Simulation summary

* B1 magnesia: PBE calculated lowest direct bandgap 4.490 eV; vs experiment: band gap = 8.0 eV (NaCl type)
* Sc3Ga5BAl3N12 (P31m): PBE0 calculated lowest direct bandgap 4.252 eV
* ordered In0.5Al0.5P0.5As0.5 (Pmm2), at a pressure of 1.5 GPa: GW (G0W0 from LDA) calculated lowest direct bandgap 1.391 eV
* In2PO5 (P-1), -1% biaxial strain in the (001) plane: PBE calculated lowest direct bandgap 2.644 eV
* ferroselite (iron diselenide): PBE calculated lowest direct bandgap 0.850 eV
* AlBN2 (R3m), +1% biaxial strain in the (0001) plane, other dimensions held: PBE0@PBE calculated lowest direct bandgap 6.026 eV
* ordered Cd0.8Hg0.2S (I-4m2), +3% shear deformation between [100] and [001]: r2SCAN calculated lowest direct bandgap 0.850 eV
* O6S2Sn (Pa-3): HSE06@PBE calculated lowest direct bandgap 3.882 eV
* ScAlO3 (R3c), -2.4% uniaxial strain along [0001]: revPBE calculated lowest direct bandgap 4.847 eV
* Al2CdGeO6 (R3): HSE06@PBE calculated lowest direct bandgap 4.276 eV
* Al2GaSb3 (Cc): HSE06@PBE calculated lowest direct bandgap 1.533 eV
* 8H-ZnS (P63mc): HSE06@PBE calculated lowest direct bandgap 3.421 eV; vs experiment: band gap = 3.83 eV (8H)
* AuCl3In2 (P-3m1), at a pressure of 3 GPa: PBE calculated lowest direct bandgap 1.177 eV
* Ba2HfZrO6 (P4/mmm), at 6 GPa: vdW-DF calculated lowest direct bandgap 3.631 eV
* tetragonal zirconium dioxide, at a pressure of 6 GPa: HSE06@PBE calculated lowest direct bandgap 6.179 eV; vs experiment: ZrO2 (tetragonal, P42/nmc): smallest direct gap = 5.87 eV (film, nanostructure, 5 nm layers in Al2O3 nanolaminate, Al2O3 absorption subtracted, optical transmission and reflection)
* Ni3Sb4Zr3 (I-43d), at a pressure of 7.5 GPa: HSEsol (remark: doubtful: the step to a band edge, which was taken from another method's bands, may not hold here) calculated lowest direct bandgap 0.999 eV
* BeLa3PS4 (P-43m), (001) in-plane biaxial strain of +2%: GW (G0W0 from PBE) calculated lowest direct bandgap 2.139 eV
* C5GeSi6 (P31m), (0001) in-plane biaxial strain of +2%: HSE06@PBE calculated lowest direct bandgap 2.604 eV
* ordered KNaSi0.25Ge0.75As2 (C2), (001) in-plane biaxial strain of -2.4%: PBE0@PBE calculated lowest direct bandgap 2.132 eV
* C2SiTi (P3m1): GW (G0W0 from PBE) calculated lowest direct bandgap 1.752 eV
* CdI2-type hafnium diselenide: GW (G0W0 from PBE) calculated lowest direct bandgap 2.212 eV; vs experiment: smallest direct gap = 2.02 eV (1T, reflectivity)
* tungsten disulphide, two-dimensional (2D) nanosheet: HSE06@PBE calculated lowest direct bandgap 2.318 eV
* ordered Hf0.5Zr0.5S2 (P-3m1), at a pressure of 2 GPa: PBE+D3(BJ) calculated lowest direct bandgap 1.280 eV
* ordered BaZr0.5Ti0.5O3 (Fm-3m), [001] axis strained uniaxially by +0.5%: optB88-vdW calculated lowest direct bandgap 2.316 eV